* C6H6Cl2N2O (No. 2): LDA theoretical band gap 2.8 eV
* TaNi6Cd (P4/mmm): HSE06 theoretical band gap 0.0 eV
* NbCo2Si (No. 225): HSE03 theoretical band gap 0.0 eV
* C14H8S2 (No. 14): GW (G0W0@PBEsol) theoretical band gap 4.3 eV [measured: optical gap = 3.25 eV (powder, absorption edge in diffuse reflectance)]
* GaS (No. 58), initial symmetry Pnnm: HSE06 theoretical band gap 3.0 eV [measured: GaS (β): band gap = 2.5 eV (indirect)]
* C17H22B10 (No. 2), P = 0.5 GPa: PBE0 theoretical band gap 3.4 eV
* BAl3P2As2 (No. 35): HSE12s theoretical band gap 1.4 eV
* ScGeNO2 (No. 24): PBE0 theoretical band gap 3.5 eV
* Hg2ZnSb2 (P3m1), +1% biaxial strain in the (0001) plane: TM theoretical band gap 0.0 eV
* C16H12N8Se2 (No. 2), P = 4.5 GPa: SCAN0 theoretical band gap 3.5 eV
* Nb2W3 (R-3m): r2SCAN+rVV10 theoretical band gap 0.0 eV
* Al2Si2O7 (Fd-3m): HSEsol theoretical band gap 5.4 eV
* Tl2SCl4Br2 (I4/mmm), on the lattice of Cs2SCl4Br2: DD-RSH-CAM theoretical band gap 3.6 eV
* InSe (No. 221), fixed InTe cell: HSE06 theoretical band gap 0.0 eV [measured: unstrained InSe (R3m): band gap = 1.35 eV (at an unstated temperature, from exciton peaks in transmission)]
* KNiGaF6 (No. 149): SCAN0 theoretical band gap 8.1 eV
* Ag3Zn2F7 (No. 139), P = 4 GPa: optB88-vdW theoretical band gap 1.2 eV